## Ta₂VC₃ (space group P-3m1), (10-10) facet, film thickness 5.4 Å
PET-OMat-S (machine-learned potential) results
surface energy σ: 3.02 J m-2

## Ta2O5 (space group Cmmm), (010) surface, 6.5 Å film
HSE06@PBE results
ionization potential: 6.82 eV

## NiCuAl₂ (space group P4/mmm), (1 1 0) facet, film thickness 4.1 Å
DFT-PBEsol results
remark: doubtful: it includes the strain energy of another functional's geometry
surface energy σ: 1.56 J m-2

## Li₂CdSiGe₂ (space group R3m)
PET-OMat-S (machine-learned potential) results
average volume per atom: 19.4 Å³/atom

## W₃Ge₂Si₄, (100) slab, approximately 12 Å in thickness, {112}-oriented in the parent tetragonal frame, platinum in place of the outermost silicon
DFT-PBE results
vacuum work function: 4.22 eV

## ZrSnS2Te2 (space group P3m1), neutral Sn-on-Te antisite (next to 3 Sn), 24-atom cell, from the pure elements
PBE+D3(BJ) results
ΔEf: 0.03 eV

## Au₂Cu (space group P-3m1), (0001) facet, film thickness 19.8 Å
PW91 results
surface energy σ: 0.85 J m-2

## Nb₂AlC MAX phase (space group P6₃/mmc), (11-20) facet, film thickness 4.7 Å
DFT-PBE results
mean nearest-neighbour distance: 2.280 Å
separation of the film's two opposite outermost atomic planes: 3.012 Å
minimum distance between any two atoms: 2.064 Å

## HfVO₄, (110) slab, approximately 7 Å in thickness, {100}-oriented in the parent tetragonal frame, selenium in place of the outermost oxygen
DFT-r2SCAN results
remark: doubtful
vacuum work function: 5.82 eV

## Cd4SSeTe2 (space group Pmm2)
DFT-PBE results
bulk modulus K: 41 GPa

## Li₂CuO₂ (space group Immm), fluorine-for-oxygen substitution, 25% F-doped
PBEsol+D3(BJ) results
net spin magnetization integrated over the cell: 1 Bohr magnetons
maximum atom-resolved spin moment: 0.325 Bohr magnetons

## TaNbTeSe7 (space group P1)
DFT-PBEsol results
enthalpy of formation: -0.53 eV per atom

## TaMoSe₄ (space group P-6m2), chlorine-for-selenium substitution (next to 3 Ta), substituted fraction x = 1/16
vdW-DF-C09 results
DOS near EF (about ±0.4 eV): 0.264 states/eV per atom

## 2H-AlP, (10-10) facet, film thickness 6.7 Å
DFT-PBE results
EA: 3.90 eV

## AlV (space group P-6m2)
DFT-PBEsol results
enthalpy of formation: -0.15 eV per atom

## ZrTiO4 (space group Pmc21), Cl substituting for O (next to 1 Ti and 2 Zr), 1 in 16
DFT-r2SCAN results
substitution energy E_sub: 3.18 eV

## rock-salt BaO (space group Fm-3m), (0 0 1) facet, film thickness 11.0 Å
DFT-PBEsol results
ionization potential: 3.12 eV
measured: BaO (Fm-3m): ionisation energy = 5 eV (photoemission threshold)

## β1-NiZn (space group P4/mmm), (110) surface, 11.3 Å film
DFT-PBE results
remark: doubtful: it includes the strain energy of another functional's geometry
surface energy σ: 1.56 J m-2

## HfZrO₄ (space group Pmmn), (0 1 0) facet, film thickness 7.1 Å
DFT-r2SCAN results
EA: 2.09 eV

## HfB₂ (space group Cmmm)
DFT-PBE results
average volume per atom: 10.0 Å³/atom
measured: HfB2 (P6/mmm): volume = 9.90 Å³/atom (diffraction)

## Sn₂Cu₅Te₇ (space group C2), indium-for-copper substitution (site 2 of 3), 10% In-doped
DFT-r2SCAN results
DOS near EF (about ±0.4 eV): 0.186 states/eV per atom

## ScGeSbTe4 (space group R3m), sheet, 1 layer
rev-vdW-DF2 results
remark: doubtful
EA: 4.62 eV

## GeBi₂Te₄ (space group R3m), lead-for-bismuth substitution (site 1 of 2), ε_biaxial = -1.5%, strain plane (0001) in the ordered-cell basis, doping level 1/8
rVV10 results
unit-cell edge length a: 4.357 Å
unit-cell parameter c: 42.99 Å
average bond length at the dopant site (6 nearest neighbors): 3.244 Å
change in average atomic volume: 0.020 %

## W2Mo2Se7Te (space group P3m1), neutral Se-on-Mo antisite (next to 6 Se), 36-atom cell
PBE+D3(BJ) results
mean outward NN displacement Δr around the defect: 0.151 Å
largest host-atom relaxation distance: 0.206 Å